Computed values

When FeAs2 (Pnnm) is calculated with DFT-PBEsol, the bulk elastic modulus is 160 GPa.
When tetragonal perovskite TiPbO3 is calculated with GW (G0W0 from PBE), the computed minimum direct band gap is 3.903 eV.
We ran HSE06@PBE on rutile ZnF2 (at 9 GPa) and found that its computed E_gap is 6.22 eV. When ZnF2 (P42/mnm) at ambient pressure is measured, the band gap is 7.0 eV.
We ran PET-OMAD-S (machine-learned potential) on rock-salt NaI and found that its volume per atom is 32.9 Å3/atom. In experiments on it, the volume is 33.90 Å³/atom (diffraction).
When rock-salt SnSb (Fm-3m, #225) is calculated with PET-OMAD-S (machine-learned potential), the Poisson's ratio (Voigt–Reuss–Hill average) is 0.287, the aggregate compressional wave velocity V_P is 3.579 km/s, the transverse wave speed c_T in a polycrystalline solid is 1.956 km/s and the elastic Debye temperature θ_D is 213.5 K. Measurements on SnSb (rhombohedral, incommensurately modulated superlattice, R-3m) find a Debye temperature of 208 K (calorimetric, specific heat).
When HfSiC2 (R3m, #160) (-1% uniaxial strain along [0001]) is calculated with optB88-vdW (remark: doubtful), the electron band mass is 0.68 m0.
We ran PBE0 on C (Fd-3m) (+1.6% biaxial strain in the (001) plane) and found that its computed E_gap is 5.49 eV. Measurements on unstrained C (diamond, Fd-3m) find a band gap of 5.4 eV (298 K).
When the lithium lutetium oxide LiLuO2 (I41/amd, #141) is calculated with DFT-PBEsol, the softest optical mode frequency at q = 0 (negative if unstable) is 119.8 1/cm.
When wurtzite CdS (P63mc, #186) is calculated with DFT-PBE, the computed minimum direct band gap is 1.071 eV. Experimentally, it has a band gap of 2.4 eV (295 K).
When the aluminum arsenide AlAs (+0.8% biaxial strain in the (111) plane) is calculated with DFT-r2SCAN, the computed minimum direct band gap is 2.461 eV. As measured, unstrained AlAs (F-43m) has a smallest direct gap of 3.02 eV.
When CdBeSSe (P3m1, #156) (-1.5% biaxial strain in the (0001) plane) is calculated with DFT-PBEsol, the volume per atom is 20.1 Å3/atom.
We ran DFT-PBEsol on the gallium aluminum antimonide GaAlSb2 (P-4m2, #115) and found that its computed E_gap is 0.40 eV.